Computed values

crystal	space group	case	lab value	theory	result
AsPSiZn	No. 9	Ga incorporated on the Si sublattice (Ga(Si)), on 1 of 8 sublattice sites	-	PBEsol	a-axis lattice constant 7.758 Å; lattice parameter b 7.738 Å; length of lattice vector c 6.589 Å; average distance from the impurity site to the 4 nearest atoms 2.380 Å; relative change in mean atomic volume 0.563 %
C8NbSi7	No. 156	-	-	LDA	a-axis lattice constant 3.085 Å; length of lattice vector c 20.57 Å
Ga4SSeTe2	No. 156	Sn incorporated on the Ga sublattice (Sn(Ga)) (site 4 of 4), dopant: Sn, 6.25%	-	PBE+D3(BJ)	a-axis lattice constant 3.912 Å; length of lattice vector c 16.18 Å; average distance from the impurity site to the 4 nearest atoms 2.763 Å; relative change in mean atomic volume 1.361 %
Ga2AlP2As	P3m1	-	-	r²SCAN	a-axis lattice constant 3.909 Å; length of lattice vector c 9.574 Å
thortveitite-type O7Si2Y2	-	-	a = 6.9, b = 8.98, c = 4.72 Å (on the paper's own axes), density = 4.02 g/cm³ (β, theoretical (X-ray) density)	PBE	a-axis lattice constant 6.914 Å; lattice parameter b 9.063 Å; length of lattice vector c 4.782 Å; theoretical density 3.920 g cm⁻³; ⟨d_NN⟩ 1.756 Å; conventional unit-cell parameter β 102.0 deg
CaCN2	R-3m	Ga substituting for C, 1 in 8	-	r²SCAN	a-axis lattice constant 3.691 Å; length of lattice vector c 15.24 Å; average distance from the impurity site to the 2 nearest atoms 1.715 Å; relative change in mean atomic volume 2.890 %
AlInN3Sc	No. 156	Ga incorporated on the Al sublattice (Ga(Al)), on 1 of 4 sublattice sites	-	r²SCAN	a-axis lattice constant 3.142 Å; length of lattice vector c 7.654 Å; average distance from the impurity site to the 6 nearest atoms 2.164 Å; relative change in mean atomic volume 0.923 %
Ge3Sn	No. 31	B incorporated on the Ge sublattice (B(Ge)) (next to 4 Ge), dopant: B, 4.17%	-	LDA	a-axis lattice constant 4.059 Å; lattice parameter b 8.182 Å; length of lattice vector c 5.791 Å; average distance from the impurity site to the 4 nearest atoms 2.119 Å; relative change in mean atomic volume -3.365 %
AsBiBrNa	No. 160	-	-	r²SCAN+D3(BJ)	a-axis lattice constant 4.113 Å; length of lattice vector c 22.83 Å
BLaRh3	No. 221	C incorporated on the B sublattice (C(B)), on 1 of 8 sublattice sites	-	r²SCAN	a-axis lattice constant 4.255 Å; average distance from the impurity site to the 6 nearest atoms 2.090 Å; relative change in mean atomic volume -0.234 %
Cd4LaNaP4	No. 10	-	-	PBEsol	a-axis lattice constant 7.010 Å; lattice parameter b 4.287 Å; length of lattice vector c 7.408 Å; theoretical density 5.486 g cm⁻³; ⟨d_NN⟩ 2.668 Å; conventional unit-cell parameter β 90.52 deg
Al4Nb3O16Ta	No. 71	Ge incorporated on the Al sublattice (Ge(Al)) (site 1 of 2), on 1 of 4 sublattice sites	-	r²SCAN	a-axis lattice constant 6.421 Å; lattice parameter b 6.541 Å; length of lattice vector c 11.86 Å; average distance from the impurity site to the 6 nearest atoms 1.910 Å; relative change in mean atomic volume 0.601 %
rock-salt NaCl	Fm-3m	-	a = 5.63 Å (X-ray diffraction), density = 2.17 g/cm³ (halite, 298 K)	PBE	a-axis lattice constant 5.684 Å; theoretical density 2.113 g cm⁻³; ⟨d_NN⟩ 2.842 Å; smallest interatomic separation 2.842 Å
K2RbCl3	I4/mmm	Br substituting for Cl (next to 2 K and 4 Rb), 1 in 15	-	PBEsol	a-axis lattice constant 4.506 Å; length of lattice vector c 19.04 Å; average distance from the impurity site to the 6 nearest atoms 3.255 Å; relative change in mean atomic volume 1.190 %
GeSi3	P2/m	B substituting for Si (next to 1 Ge and 3 Si), 1 in 24	-	r²SCAN	a-axis lattice constant 6.657 Å; lattice parameter b 3.849 Å; length of lattice vector c 6.671 Å; average distance from the impurity site to the 4 nearest atoms 2.097 Å; relative change in mean atomic volume -2.743 %
Ga5Pd	No. 140	Zn incorporated on the Ga sublattice (Zn(Ga)) (2-fold site), on 1 of 20 sublattice sites	-	r²SCAN	a-axis lattice constant 6.395 Å; length of lattice vector c 9.957 Å; average distance from the impurity site to the 2 nearest atoms 2.511 Å; relative change in mean atomic volume -0.665 %